Computed values

* MgInBr3 in Pnma, (001) surface, 7.6 Å film: HSE06@PBE computed band gap 3.86 eV
* ScGa (100) surface in Cmcm, 15.8-Å-thick slab: OFR2 computed band gap 0.00 eV
* MgZn2O3 (010) surface in Cc, 9.6-Å-thick slab: BEEF-vdW computed band gap 1.88 eV; vs lab value: MgZn2O3 (alloy, P63mc): band gap 3.99 eV (film, optical transmission)
* NbCoGe (010) surface in Pnma, 7.4-Å-thick slab: hybrid DFT (HSE06) computed band gap 0.00 eV
* AgCdHgAlTe4 in I-4: M11 computed band gap 5.37 eV
* MgHfAs2 in R-3m, (11-20) surface, 5.7 Å film: HISS+SOC computed band gap 0.00 eV
* La6P5S in C2/m: hybrid DFT (HSE06) computed band gap 0.00 eV
* NiFe, (110) film, about 10 Å thick ({110} on the underlying cubic axes), with Co for the outermost Fe: hybrid DFT (HSE06) computed band gap 0.00 eV